Calculated properties

PrRuBN in P4/nmm, No. 129 by PBEsol, at 300 K with vibrations => PBEsol volume at room temperature including vibrational effects 13.57 Å3/atom
Ho2MgZrAs4 in P4/mmm, No. 123 by PBEsol, at 300 K with vibrations => PBEsol volume at room temperature including vibrational effects 21.95 Å3/atom
La2Hg2Cd12Zn3 in C2/m, No. 12 by PBEsol, at 300 K with vibrations => PBEsol volume at room temperature including vibrational effects 21.35 Å3/atom
NiTi2S4 in Fd-3m, No. 227 by PBEsol, at 300 K with vibrations => PBEsol volume at room temperature including vibrational effects 16.74 Å3/atom
B20 nickel monosilicide by PBEsol, at 300 K with vibrations => PBEsol volume at room temperature including vibrational effects 11.30 Å3/atom [observed: NiSi (Pnma): volume = 12.10 Å³/atom (diffraction)]
ErInTe2 in R-3m, No. 166 by PBEsol, at 300 K with vibrations => PBEsol volume at room temperature including vibrational effects 32.10 Å3/atom
Hf2Al3 in Fdd2, No. 43 by PBEsol, at 300 K with vibrations => PBEsol volume at room temperature including vibrational effects 17.92 Å3/atom
Cu6P2S in P-3m1, No. 164 by PBEsol, at 300 K with vibrations => PBEsol volume at room temperature including vibrational effects 13.68 Å3/atom
Ti5CuSb3 in P6_3/mcm, No. 193 by PBEsol, at 300 K with vibrations => PBEsol volume at room temperature including vibrational effects 17.23 Å3/atom
La3Lu in Pm-3m, No. 221 by PBEsol, at 300 K with vibrations => PBEsol volume at room temperature including vibrational effects 32.75 Å3/atom
Al4ZrN5 in R3m, No. 160 by PBEsol, at 300 K with vibrations => PBEsol volume at room temperature including vibrational effects 10.96 Å3/atom
LaRuGeSi in Cmcm, No. 63 by PBEsol, at 300 K with vibrations => PBEsol volume at room temperature including vibrational effects 19.47 Å3/atom
rock-salt scandium monobismuthide in Fm-3m, No. 225 by PBEsol, at 300 K with vibrations => PBEsol volume at room temperature including vibrational effects 26.50 Å3/atom
LuGaTe2 in Fd-3m, No. 227 by PBEsol, at 300 K with vibrations => PBEsol volume at room temperature including vibrational effects 29.13 Å3/atom
TbLuW2C3 in Cm, No. 8 by PBEsol, at 300 K with vibrations => PBEsol volume at room temperature including vibrational effects 14.20 Å3/atom
CsPaO3 in Pm-3m, No. 221 by PBEsol, at 300 K with vibrations => PBEsol volume at room temperature including vibrational effects 17.20 Å3/atom